Calculated properties

formula, space group, system, measured, theory, remark, computed smallest direct gap [eV]
Sn5SSe2Te2, R3m, on the lattice of Pb5SSe2Te2, -, AM05, -, 0.412
GeSi, P-6m2, -, -, MS2, -, 1.026
cubic AlN, F-43m, +4.5% uniaxial strain parallel to [001], "AlN (F-43m): smallest direct gap 5.93 eV (film, spectroscopic ellipsometry)", HSE, -, 5.313
AtCl2Li3, Imm2, "+2.4% (001) biaxial strain, out-of-plane dimension fixed", -, r²SCAN+D3(BJ), -, 3.886
HfS3TeZr, Cm, -0.75% equibiaxial strain in (100), -, r²SCAN+D3(BJ), doubtful: the gap is so narrow that the bands may be crossed or inverted, 0.186
BiLu2O8Ta, C2, -, -, HISS, -, 3.866
O2S, C2/c, -, -, HSE06+D3(BJ), doubtful: it relaxed to a cell whose proportions differ from the given one's by over 8%, 4.471
Ga2SSe2, Imm2, -1% equibiaxial strain in (001), -, HSE, -, 2.520